Computed values

When TaV2 (Fd-3m) is measured, the volume is 15.29 Å³/atom (diffraction). When C15 TaV2 (Fd-3m) is calculated with PET-OMAD-S (machine-learned potential), the volume per atom is 14.6 Å³/atom.
When PbTlI3 (Cmcm) is measured, the volume is 40.81 Å³/atom (diffraction). We ran r2SCAN on PbTlI3 (Cmcm, #63) and found that its volume per atom is 42.2 Å³/atom.
We ran PET-OMat-S (machine-learned potential) on Hf4N3 (I4/mmm, #139) (under uniaxial strain of -0.75% in the [001] direction) and found that its volume per atom is 13.2 Å³/atom.
We ran PET-MAD-S 1.6 (machine-learned potential) on Ta3WSi4 (Pmm2, #25) (remark: doubtful: it relaxed to a cell whose proportions differ from the given one's by over 8%) and found that its volume per atom is 15.3 Å³/atom.
We ran RPBE on Al6RhCo (P-6m2, #187) and found that its volume per atom is 15.2 Å³/atom.
When ordered Cd0.25Zn0.75S (P-43m, #215) is calculated with MACE-MPA-0 (machine-learned potential), the volume per atom is 21.6 Å³/atom.
When NiPtS2 (Pmmm, #47) ((001) biaxial strain, ε = +1.5%) is calculated with PBEsol, the volume per atom is 17.0 Å³/atom.
We ran LDA on Zn2AsF (R3m, #160) (at 2 GPa) and found that its volume per atom is 14.9 Å³/atom.
When Co6MoAl (P-6m2, #187) ((11-20) biaxial strain, ε = -1.6%) is calculated with PBE, the volume per atom is 11.3 Å³/atom.
In the lab, GeO2 (P3221) shows a volume of 13.53 Å³/atom (diffraction). When α-quartz GeO2 is calculated with r2SCAN, the volume per atom is 13.6 Å³/atom.
We ran AM05 on KCo2Zn9 (P6/mmm) and found that its volume per atom is 16.3 Å³/atom.
Measurements on WN (P-6m2) find a volume of 10.23 Å³/atom (diffraction). When WN (P63/mmc, #194) is calculated with PBEsol, the volume per atom is 10.0 Å³/atom.
When Pb2ZrTiO6 (P4mm) (-2% biaxial strain in the (100) plane) is calculated with PET-MAD-S 1.6+D3(BJ) (machine-learned potential), the volume per atom is 13.2 Å³/atom.
In the lab, unstrained SiO2 (C2/c) shows a volume of 17.22 Å³/atom (diffraction). We ran BKS (force field) on SiO2 (C2/c) (-1.6% uniaxial strain along [001]) and found that its volume per atom is 13.1 Å³/atom.
We ran CHGNet 0.3.0 (machine-learned potential) on NbTaTiC3 (I4mm, #107) ((001) biaxial strain, ε = +1.6%) and found that its volume per atom is 11.2 Å³/atom.
We ran r2SCAN on Fe2BaPAs (I4mm, #107) and found that its volume per atom is 18.6 Å³/atom.
Experimentally, InPS4 (I-4) at ambient pressure has a volume of 23.87 Å³/atom (diffraction). We ran PBE on InPS4 (I-4, #82) (at 1 GPa) and found that its volume per atom is 24.7 Å³/atom.
We ran PBEsol on NbTiO4 (I-4m2, #119) and found that its volume per atom is 12.1 Å³/atom.
When NiCo3Si2 (Amm2, #38) is calculated with PBEsol, the volume per atom is 10.4 Å³/atom.
When ReSSe (P63mc, #186) is calculated with PBE+D3(BJ), the volume per atom is 17.8 Å³/atom.
We ran PBEsol on Ni3Pd3FeMn (P-4m2, #115) and found that its volume per atom is 12.5 Å³/atom.
We ran PET-OMAD-S (machine-learned potential) on ordered Si0.5Ge0.5 (P3m1, #156) and found that its volume per atom is 21.3 Å³/atom.
When In3AlSb4 (Cm) (+2% biaxial strain in the (010) plane) is calculated with r2SCAN, the volume per atom is 34.6 Å³/atom.
We ran MACE-MPA-0 (machine-learned potential) on NiFeMn2 (P4/mmm, #123) (under uniaxial strain of -2.25% in the [110] direction) and found that its volume per atom is 11.9 Å³/atom.